Q: What does HSE06+D3(BJ) give for Mo3S3Se2Te in P3m1 (+1.6% uniaxial strain along [1-100])?
A: The volume is 18.4 Å³ per atom.

Q: What does TPSS give for SiSn in Pmma?
A: The volume is 27.4 Å³ per atom.

Q: What does HSE06+D3(BJ) give for 3R-niobium diselenide in R3m, #160?
A: The volume is 20.2 Å³ per atom.
Measurements on NbSe2 (R3m) find a volume of 21.62 Å³/atom (diffraction).

Q: What does PET-OMAD-S (machine-learned potential) give for cobalt monogermanide in Pnma, #62 ((010)-plane biaxial strain: -2%)?
A: The energy relative to the unstrained cell is 3.219 meV/atom and the mean in-plane stress, positive in tension is -2.002 GPa.

Task: estimate the LDA result for KCsMg2As2 in P4mm.
Answer: volume 27.2 Å³ per atom

Task: estimate the v2-sregTM result for AgAs<sub>2</sub>Ga<sub>3</sub>S<sub>2</sub> in P-4m2, #115.
Answer: electron effective mass 0.09 electron masses

Task: estimate the PBEsol result for MgPt<sub>2</sub>Si<sub>2</sub> in C2/m, #12.
Answer: volume 16.4 Å³ per atom

Task: estimate the PET-MAD-S 1.6 (machine-learned potential) result for Al<sub>3</sub>Ge<sub>2</sub>La<sub>3</sub>Rh in P-62m, #189.
Answer: formation energy -0.87 eV per atom

Q: What does PBEsol+D4 give for BrH<sub>3</sub>S in R3m, #160 (uniaxial [1-100] strain of +1.5%) (remark: without LO-TO splitting)?
A: The highest zone-center phonon is 2048 cm⁻¹.

Q: What does HSE06+D3(BJ) give for zirconium triselenide in P2<sub>1</sub>/m, #11 (uniaxial [010] strain of -2%)?
A: The computed smallest direct gap is 0.859 eV, the energy relative to the unstrained cell is 3.979 meV/atom and the uniaxial stress, positive in tension is -2.801 GPa.

Q: What does HSE06 give for Mn2Fe3 in C2/m?
A: The computed band gap is 0.00 eV.

Task: estimate the r2SCAN result for Ta2W2CN3 in P3m1.
Answer: phonon-limited resistivity at 300 K 60.3 μΩ cm

Q: What does HSE06+D3 give for PdS2Cl6 in P-1 (at 3 GPa)?
A: The longest distance from Cl to its first shell of neighbours is 2.291 Å and the change in volume is -15.92 %.

Q: What does PET-OMat-S (machine-learned potential) give for FeMnNb<sub>4</sub>Ta<sub>4</sub> in Cmmm, #65?
A: The volume is 16.7 Å³ per atom.

Task: estimate the PBEsol result for CaMg<sub>3</sub>Se<sub>4</sub> in Pm-3m, #221.
Answer: computed band gap 1.48 eV

Q: What does HSE06 give for Cu<sub>2</sub>MgS<sub>4</sub>Si in Pc, #7?
A: The density is 3.359 g/cm³, the mean distance to the nearest neighbour is 2.220 Å, the lattice constant a is 6.214 Å, the lattice constant b is 6.545 Å, the lattice constant c is 9.719 Å and the β of the conventional cell is 129.7 °.
In the lab, Cu2MgS4Si (phase not stated) shows a density of 3.392 g/cm³ (X-ray density, orthorhombic).

Task: estimate the MACE-MPA-0 (machine-learned potential) result for copper gallium sulfide in R-3m, #166.
Answer: formation energy -0.39 eV per atom

Task: estimate the r2SCAN result for N<sub>3</sub>Ta<sub>2</sub>W in P-62c, #190 (constrained to the Ta<sub>2</sub>NbN<sub>3</sub> lattice) (remark: without LO-TO splitting).
Answer: highest zone-center phonon 671 cm⁻¹

Q: What does r2SCAN give for CNbZr<sub>2</sub> in Cmcm, #63 ((010)-plane biaxial strain: +2%)?
A: The computed band gap is 0.00 eV.

Task: estimate the PBEsol result for ordered MgS<sub>0.6</sub>Se<sub>0.2</sub>Te<sub>0.2</sub> in R3m, #160.
Answer: lowest optical phonon at the zone centre (negative if imaginary) 28.30 cm⁻¹

Task: estimate the r2SCAN result for CoGeSi in F-43m, #216.
Answer: phonon-limited resistivity at 300 K 13.3 μΩ cm

Task: estimate the MS-B86bl result for CoPd<sub>5</sub> in P-62m, #189 ((10-10)-plane biaxial strain: +2.25%) (remark: doubtful: the cells may be in different spin or electronic states, so their differences needn't come from the stated change).
Answer: magnetic moment 0.65 μB per atom

Q: What does HSE06+D3 give for ordered ScBr<sub>2</sub>I<sub>0.5</sub>Cl<sub>0.5</sub> in Cm, #8?
A: The lowest optical phonon at the zone centre (negative if imaginary) is 49.10 cm⁻¹.

Task: estimate the r2SCAN result for 2H-germanium ((11-20)-plane biaxial strain: +2.4%).
Answer: strain normal to the (11-20) plane -0.763 %